PET-OMat-S (machine-learned potential) gives Sb2AlP3 in P-3m1, trigonal an elastic constant C44 of 55.67 GPa, a Poisson's ratio (Hill average) of 0.278, a longitudinal speed of sound in a polycrystal of 5.299 km/s, a transverse speed of sound in a polycrystal of 2.937 km/s and an elastic Debye temperature of 357.0 K.
PET-OMat-S (machine-learned potential) predicts that Ti4V2CN in P-3m1 has a shear modulus (Hill average) of 48.94 GPa, a Young's modulus (Hill average) of 132.3 GPa, an elastic constant C11 of 254.8 GPa, an elastic constant C12 of 140.2 GPa, an elastic constant C13 of 68.91 GPa and an elastic constant C33 of 271.8 GPa.
vdW-DF-C09 gives In2GaSb3 in Cmcm, orthorhombic (remark: doubtful: it includes the strain energy of another functional's geometry) an energy of formation of 0.15 eV/atom.
DFT-PBEsol predicts that GeSn2N4 in Pm, monoclinic has a lowest optical phonon at the zone centre (negative if imaginary) of -97.11 cm⁻¹.
DFT (LDA) predicts that 2H-tungsten diselenide in P6_3/mmc, hexagonal (+2% (0001) biaxial strain) (remark: without LO-TO splitting) has a top optical phonon of 305 cm-1. In the lab, unstrained WSe2 (P63/mmc) shows a highest zone-centre phonon of 310 cm⁻¹ (resonant Raman scattering).
PBE+D3(BJ) predicts that BiSb5Te6 in P3m1, trigonal (ε_[11-20] = +1%, uniaxial) has an energy relative to the unstrained cell of 0.513 meV/atom and a uniaxial stress, positive in tension of 0.537 GPa.
SevenNet-l3i5 (machine-learned potential) predicts that SnNbBa2Se6 in P4/mmm, tetragonal has a volume of 29.9 Å³/atom.
LAK predicts that Mo3TiCN3 in P3m1, trigonal has a density of states within about 0.2 eV of the Fermi level of 0.308 states/eV per atom.
DFT-r2SCAN gives a 2D form of ordered TiSe1.5S0.5 an ionization energy of 6.60 eV.
GW (G0W0@PBE) gives rutile tin dioxide in P4_2/mnm, tetragonal (ε_[001] = +1.5%, uniaxial) a calculated smallest direct gap of 1.850 eV. In the lab, unstrained SnO2 (rutile, P42/mnm) shows a band gap of 3.5 eV.
PBE+D3(BJ) gives B2NP in C2/m (remark: without LO-TO splitting) a top optical phonon of 1246 cm-1.
PET-MAD-S 1.6 (machine-learned potential) gives K2TaNbO6 in P4/mmm (+1% biaxial strain in the (110) plane) a lowest optical phonon at the zone centre (negative if imaginary) of -203.4 cm⁻¹.
DFT-PBE gives wurtzite Si0.5Ge0.5 a shear modulus (Hill average) of 55.98 GPa, a Young's modulus (Hill average) of 134.2 GPa, an elastic constant C11 of 157.8 GPa, an elastic constant C12 of 38.96 GPa and an elastic constant C13 of 23.26 GPa.
DFT (LDA) gives antimony selenide in Pnma, orthorhombic (+2% (100) biaxial strain) a hole mass (harmonic mean over directions) of 0.402 m_e, an energy relative to the unstrained cell of 5.116 meV/atom and a mean in-plane stress, positive in tension of 1.527 GPa.
DFT-PBEsol predicts that ordered Ti0.5Hf0.5Si2 in F222, orthorhombic has an energy of formation of -0.61 eV/atom.
DFT (LDA) gives SnZrBa2O6 in P4/mmm, tetragonal a mean electron mass of 0.40 m_e.
rigid-ion Morse (force field) gives ZnMgGeO4 in I2_12_12_1, orthorhombic (ε_[010] = -1.2%, uniaxial) an energy relative to the unstrained cell of 0.212 meV/atom and a uniaxial stress, positive in tension of -0.473 GPa.
DFT-PBE predicts that Fe6Co6PtNi in P4mm (+1% biaxial strain in the (100) plane, other dimensions held) has a density of states within about 0.4 eV of the Fermi level of 0.852 states/eV per atom, a spin polarisation near the Fermi level of -60.24 %, a largest spin moment on one atom of 2.832 μB, an energy relative to the unstrained cell of 3.102 meV/atom and a mean in-plane stress, positive in tension of 3.998 GPa.
PET-MAD-S 1.6 (machine-learned potential) gives NbTa2Ti3C6 in P3m1, trigonal (+2.4% (0001) biaxial strain) an energy relative to the unstrained cell of 17.77 meV/atom and a mean in-plane stress, positive in tension of 11.04 GPa.
DFT-PBEsol gives AgIn5S8 in F-43m a calculated band gap of 0.00 eV. Experiment gives AgIn5S8 (alloy, Fd-3m) a band gap of 1.79 eV (300 K, optical absorption edge).
vdW-DF-C09 gives L11 PtPd (under +1.5% shear between [11-20] and [0001]) a density of states within about 0.2 eV of the Fermi level of 1.759 states/eV per atom and a mean Fermi velocity of 3.566 10⁵ m/s.
MACE-MPA-0+D3(BJ) (machine-learned potential) gives ordered MgSn0.5Si0.5O3 in R3, rhombohedral (+2.25% (10-10) biaxial strain) an energy relative to the unstrained cell of 9.524 meV/atom and a mean in-plane stress, positive in tension of 6.407 GPa.
DFT-PBEsol gives Cd2Bi2S4IBr in Cm a volume of 25.2 Å³/atom.
DFT-PBEsol gives Mo2GeSn in P-6m2 (at 4 GPa) (remark: doubtful) a density of states at the Fermi level of 0.766 states/eV per atom and a mean Fermi velocity of 2.728 10⁵ m/s.
DFT-PBEsol predicts that YBCO (YBa2Cu3O7) (+1% biaxial strain in the (001) plane) has a volume of 13.1 Å³/atom. As measured, unstrained YBa2Cu3O7 (Pmmm) has a volume of 13.24 Å³/atom (diffraction).
PBE+D3(BJ) predicts that AuBr in P42/ncm (-1.2% biaxial strain in the (001) plane) (remark: without LO-TO splitting) has a top optical phonon of 240 cm-1.
PET-OMAD-S (machine-learned potential) gives Bi4Pt4Y3La in Cm, monoclinic a bulk modulus of 90 GPa.
PBE+U gives WCrO4 in Cmmm a net moment of 0.67 μB/atom.
DFT-PBE predicts that BAlPSb in P3m1, trigonal has an energy of formation of -0.08 eV/atom.
PET-OMAD-S (machine-learned potential) predicts that titanium monosulfide in P-6m2, hexagonal (ε_[0001] = -1%, uniaxial) has an energy relative to the unstrained cell of 1.182 meV/atom and a uniaxial stress, positive in tension of -2.764 GPa.
SCAN gives CsCl-type AlIr (at 5 GPa) a density of states within about 0.2 eV of the Fermi level of 0.203 states/eV per atom and a mean Fermi velocity of 4.828 10⁵ m/s.
SevenNet-l3i5 (machine-learned potential) predicts that ordered Ba0.5Sr0.5NbO3 in P4/mmm, tetragonal (remark: without LO-TO splitting) has a top optical phonon of 611 cm-1.